K2TeO2F4 (I4/m) by GGA-PBEsol (remark: without LO-TO splitting) -> highest-frequency Γ mode without LO–TO splitting 812 cm-1
monoclinic C₂₂F₁₄ (C2/m), at 8 GPa by DD-r2SCANH -> calculated electronic band gap 3.67 eV; vs experiment: C22F14 (P21/c): optical gap 1.78 eV (film, spectroscopic ellipsometry)
rhombohedral Ga₇P₄Sb₃ (R3m), +1.5% biaxial strain in the (11-20) plane by GGA-PBEsol -> volume per atom 24.1 A^3/atom
tetragonal copper manganese hafnium sulfide (Cu₂MnHfS₄) (I4̄2m), +2% biaxial strain in the (010) plane by PET-OMat-S (machine-learned potential) -> total energy per atom referenced to zero strain 5.176 meV/atom, ⟨σ∥⟩ (tension positive) 2.057 GPa
tetragonal MgCdZnSnS₄ (I4̄) by GGA-PBEsol -> ΔHf -0.71 eV/atom
orthorhombic Au₂ZnSiSe₄ (Pmn2₁), -1% uniaxial strain along [001] by GGA-PBEsol (remark: doubtful) -> directional harmonic mean hole mass ⟨1/mh*⟩⁻¹ 0.592 m_0
FeMo (P4/nmm) by HSE (remark: not the ground state) -> electronic DOS in a window of about ±0.2 eV centered on the Fermi energy 0.464 states/eV per atom, electron spin polarization in an energy window around EF -22.13 %, maximum atom-resolved spin moment 3.049 Bohr magnetons
trigonal Hf₃B₂N (P3̄m1), +1.2% uniaxial strain along [0001] by rev-vdW-DF2 -> electronic DOS in a window of about ±0.2 eV centered on the Fermi energy 0.300 states/eV per atom
trigonal Ti-Co compound Ti₅Co₇ (P3̄m1) by SevenNet-l3i5 (machine-learned potential) -> ΔHf -0.37 eV/atom
GeSi4C4Sn (I-4) by r²SCAN -> average electron effective mass 0.29 m_0
rhombohedral Sc-Ru-Pd-Zn compound Sc₄RuPd₂Zn (R3̄m) by optPBE-vdW -> calculated electronic band gap 0.00 eV
Ag3PS4 (Pmn21), -1.2% uniaxial strain along [010] by PBEsol+D3 -> directional harmonic mean hole mass ⟨1/mh*⟩⁻¹ 0.831 m_0
SNF3 (Pnma) by vdW-DF-cx (remark: doubtful: it includes the strain energy of another functional's geometry) -> ΔHf -0.92 eV/atom
triclinic C₁₈H₁₄O₂S₂ (P1̄), at 2 GPa by HSEsol -> calculated smallest direct gap 1.498 eV, directional harmonic mean hole mass ⟨1/mh*⟩⁻¹ 1.299 m_0
tetragonal gold mercury aluminum sulfide (AuHg₂AlS₄) (I4̄2m) by HSE -> volume per atom 23.4 A^3/atom
tetragonal Hf-Fe-Pd compound HfFePd₆ (P4/mmm) by PET-OMat-S (machine-learned potential) (remark: not the ground state) -> Hill-averaged shear modulus GH 74.56 GPa, VRH Young's modulus 194.7 GPa, elastic stiffness coefficient c11 235.5 GPa, elastic stiffness coefficient c12 136.1 GPa, elastic stiffness coefficient c13 133.5 GPa, elastic stiffness coefficient c33 225.3 GPa
TiNbMo2O6 (R3) by MS0 -> maximum atom-resolved spin moment 1.840 Bohr magnetons
trigonal TaSi₄C₅ (P3m1) by GGA-PBEsol -> lowest Γ-point phonon frequency excluding acoustic modes (imaginary reported as negative) 27.27 cm-1
monoclinic hafnium oxide (Hf₂O₃) (C2/m) by r²SCAN -> volume per atom 12.9 A^3/atom
alpha-cristobalite-like CO2 (P41212) by GGA-PBEsol (remark: without LO-TO splitting) -> highest-frequency Γ mode without LO–TO splitting 1242 cm-1; vs experiment: CO2 (alpha-CO2 (cubic), Pa-3): highest zone-centre phonon 2344 cm⁻¹ (film, 65 K, infrared transmission spectroscopy)
monoclinic lanthanum scandium gallium oxide (La₂ScGaO₆) (C2/m) by evGW0@r2SCAN -> calculated smallest direct gap 6.172 eV
Sc3CP (Cmcm) by PET-OMAD-S (machine-learned potential) -> lowest Γ-point phonon frequency excluding acoustic modes (imaginary reported as negative) 153.0 cm-1
ZnCl2, sheet by vdW-DF-C09 -> ionisation energy 7.91 eV
trigonal ruthenium iridium nickel germanide (RuIr₃Ni₄Ge₄) (P3m1) by GGA-PBEsol -> volume per atom 12.9 A^3/atom